CrFeBa2O8 (P21/m, no. 11); r2SCAN meta-GGA; volume 15.3 Å³ per atom
NiAs-type PdTe; r2SCAN meta-GGA; density 8.94 g/cm³; energy above competing phases 23 meV/atom; cohesive energy 3.54 eV/atom; states at Fermi level 0.53 per eV per atom; vs measured: density 9.18 g/cm³ (kotulskite, nickeline type), cohesive energy 626 kJ/mol (heats of formation)
Si: silicon with 1 C, 1 P and 1 H added, and 1 Si removed, in charge state +2, structure 7d9f0c; r2SCAN meta-GGA; energy from the start -2.50 eV
CsNO2 (Imm2, no. 44); HSE06 hybrid DFT; calculated least direct gap 4.52 eV
MoB (I41/amd); r2SCAN meta-GGA; volume 10.3 Å³ per atom; vs measured: volume 10.23 Å³/atom (diffraction)
ZnMg2O3 (Immm, no. 71); r2SCAN meta-GGA; bulk modulus 175 GPa
TaS2Br2 (P-1, no. 2); HSE06 hybrid DFT; calculated least direct gap 2.46 eV
IrOs3Zr2 (P63/mmc, no. 194); r2SCAN meta-GGA; formation energy -0.53 eV per atom
Al2O3: α-Al2O3 with 1 O and 1 H added, in charge state −1, structure 926ec9; our DFT code (PBEsol); energy from the start -0.34 eV
CN|Si3Ge1|CH3 at −2.5% strain with 22×10¹² electrons per cm²; our DFT code (LDA, rigid bands); Stark shift of the gap -126 meV
TlCl3 (Pnnm), (001) surface; r2SCAN+rVV10; surface energy 0.26 J/m²
AgLiO2(1 0 0) (Cmme, no. 67); r2SCAN+rVV10 (remark: perhaps lowered by a distortion); surface energy 0.67 J/m²
HfPS(0 0 1) (P4/nmm, no. 129); r2SCAN meta-GGA; work function 4.42 eV
CuLaGe (P-6m2, no. 187); r2SCAN meta-GGA; magnetic moment 0.00 μB per atom
GaSb co-doped with 10^20.62 cm⁻³ Zn and 10^20 cm⁻³ Te and grown at 700 °C with an anion share of 0.9; HSE (33% exact exchange) defect energies in mass action; log10 of the holes per cm³ 20.44; log10 of the compensating charge per cm³ 19.75; log10 of the solubility per cm³ 20.73; supersaturation -0.0173 eV
LiCu2P2 (I4/mmm), (101) surface; r2SCAN+rVV10; work function 3.69 eV
Y3LuSrSi4 (Pmmn, no. 59); r2SCAN meta-GGA; volume 24.7 Å³ per atom
PdScGd (P-62m, no. 189); DFT (PBE); formation energy -0.60 eV per atom
RuB4S4 (P1, no. 1); HSE06 hybrid DFT; calculated band gap 2.63 eV
SnInPd (F-43m, no. 216); r2SCAN meta-GGA; magnetic moment 0.00 μB per atom
Al2ZnRe2Si (P4mm, no. 99); r2SCAN meta-GGA; density 10.32 g/cm³; energy above competing phases 254 meV/atom; cohesive energy 4.87 eV/atom; states at Fermi level 0.62 per eV per atom
HfCdO3 (R-3, no. 148); r2SCAN meta-GGA; formation energy -2.76 eV per atom
Al4As2Se3 (Imm2, no. 44); r2SCAN+rVV10; density 3.81 g/cm³; energy above competing phases 7 meV/atom; cohesive energy 4.06 eV/atom
BeBaSi (P63/mmc, no. 194), compare: mixture; BEEF-vdW against the same mixture; energy in BEEF-vdW above the mixture of its competing phases 131 meV per atom
ThAl4 (Imma); r2SCAN meta-GGA; volume 20.3 Å³ per atom
K26Si6O25 (P3); r2SCAN meta-GGA; volume 19.0 Å³ per atom
Cu4HfS4 (P-42m); HSE06+D3; formation energy -0.64 eV per atom
Rb6B16N16Te3 (P312); r2SCAN meta-GGA; calculated band gap 2.01 eV
LuSi (Cmcm, no. 63); DFT (PBE); volume 20.0 Å³ per atom
GaInAs2 at +2% strain; golden rule with model ε(q) on k·p from HSE with spin-orbit coupling, exact exchange interpolated by composition; log10 of the direct hole Auger coefficient Cp -27.65 cm⁶/s
In2PSb on InAs (ε = +0.8%) with cation-first stacking; VASP (LAK) (remark: positive if it keeps its carrier in the second material); valence band offset -0.324 eV; conduction band offset 0.248 eV
Pd4Ba5As4 (Immm, no. 71); r2SCAN meta-GGA; density 6.47 g/cm³; cohesive energy 3.99 eV/atom; states at Fermi level 0.242 per eV per atom